{"compound": "HgZn₂PI₃", "space_group": "Pm", "system": "on the lattice of Zn2HgAsI3", "method": "HSE06", "calculated bandgap energy [eV]": 2.4}
{"compound": "Zn₂PbRbCsS₄", "space_group": "Cm", "method": "HSE06", "calculated bandgap energy [eV]": 2.3}
{"compound": "NiNb₄", "space_group": "Fmmm", "system": "at 12 GPa", "method": "HSE06", "calculated bandgap energy [eV]": 0.0}
{"compound": "Cd₅MgS₆", "space_group": "Cm", "system": "-2.4% biaxial strain in the (010) plane", "method": "DD-RSH-CAM", "calculated bandgap energy [eV]": 3.0}
{"compound": "Al₆TeO₁₂", "space_group": "R-3", "method": "GW (G0W0 from r2SCAN)", "calculated bandgap energy [eV]": 6.4}
{"compound": "CaGe4O9", "space_group": "C2", "method": "HSE06", "calculated bandgap energy [eV]": 5.2}
{"compound": "PtCaGeSi₂", "space_group": "I4mm", "method": "PBEsol", "calculated bandgap energy [eV]": 0.0}
{"compound": "BaCsSb", "space_group": "P4/nmm", "method": "DD-RSH-CAM", "calculated bandgap energy [eV]": 1.8}
{"compound": "In₃Te₄", "space_group": "R-3m", "method": "BEEF-vdW", "calculated bandgap energy [eV]": 0.0}
{"compound": "In2HfN3", "space_group": "P-3m1", "method": "PBEsol", "calculated bandgap energy [eV]": 0.0}
{"compound": "thortveitite-type indium disilicate", "system": "-2.4% uniaxial strain along [010], other dimensions held", "method": "GW (G0W0 from r2SCAN)", "calculated bandgap energy [eV]": 5.5}
{"compound": "SnMg₄S₅", "space_group": "Immm", "method": "optB88-vdW", "calculated bandgap energy [eV]": 0.9}
{"compound": "ZnPtSi", "space_group": "P4/nmm", "method": "HSE03+SOC", "calculated bandgap energy [eV]": 0.0}
{"compound": "cinnabar (mercuric sulfide)", "space_group": "P3₂21", "system": "+0.75% uniaxial strain along [0001]", "method": "evGW0@r2SCAN", "calculated bandgap energy [eV]": 2.5, "observed": "unstrained HgS (P3221): band gap 2.0 eV"}
{"compound": "La2PdZnAs2O2", "space_group": "P-4m2", "system": "+1.6% uniaxial strain along [100], other dimensions held", "method": "HSE06", "calculated bandgap energy [eV]": 0.0}
{"compound": "GaRuSr₂", "space_group": "R3m", "system": "+1.5% biaxial strain in the (0001) plane", "method": "M06-SX", "calculated bandgap energy [eV]": 0.0}